Computed values

crystal	space group	case	functional	remark	result	experimental value
VMn3Te8	R-3m	-	hybrid DFT (HSE06)	-	largest spin moment on one atom 3.834 μB	-
Cu₂ZnPbTe₄	#39	-	MACE-MPA-0 (machine-learned potential)	-	bulk modulus 35 GPa	-
Ba₂N₆BrCl	#6	-	HSE12s	-	theoretical band gap 5.41 eV	-
TiIrNi2Ge2	P4mm	-	DFT (LDA)	doubtful: it includes the strain energy of another functional's geometry	energy of formation -0.40 eV per atom	-
Zr₂PdCu	#123	uniaxial [110] strain of +2%	BEEF-vdW	-	density of states within about 0.2 eV of the Fermi level 1.125 states/eV per atom; mean Fermi velocity 3.298 10⁵ m/s; energy relative to the unstrained cell 1.804 meV/atom; uniaxial stress, positive in tension 1.760 GPa	-
Pt4Ag3	R3	-	DFT (r2SCAN)	-	energy of formation 0.00 eV per atom	-
trirutile WV₂O₆	-	uniaxial [100] strain of +0.75%	DFT (r2SCAN)	-	net moment 0.44 μB per atom	-
Cr₄NiGaC₂	#187	uniaxial [11-20] strain of +1.5%	DFT-PBEsol	-	volume 10.5 Å³ per atom	-
K₂HfPoO₆	#225	-	SCAN+rVV10	-	volume 13.6 Å³ per atom	-
LaPdAs	#187	-	AM05	-	volume 22.0 Å³ per atom	-
CuAg	#51	-	MACE-MPA-0 (machine-learned potential)	-	volume 15.1 Å³ per atom	-
tetragonal strontium molybdate	-	-	hybrid DFT (HSE06)	-	mean electron mass 2.35 electron masses	-
MgPbSSe	#160	+2.4% strain along the [0001] axis, no transverse cell relaxation	DFT-PBEsol	doubtful	static permittivity 45.2	-
Pb3O4	P42/mbc	-1% biaxial strain in the (100) plane	DFT (r2SCAN)	-	hole mass (harmonic mean over directions) 1.176 m_e; energy relative to the unstrained cell 0.656 meV/atom; mean in-plane stress, positive in tension -0.490 GPa	-
SmSF	#129	P = 16 GPa	DFT-PBEsol	-	volume 14.9 Å³ per atom	SmSF (P4/nmm) at ambient pressure: volume 17.29 Å³/atom (diffraction)
La4GeP2Se	Imma	-	hybrid DFT (HSE06)	-	theoretical band gap 0.00 eV	-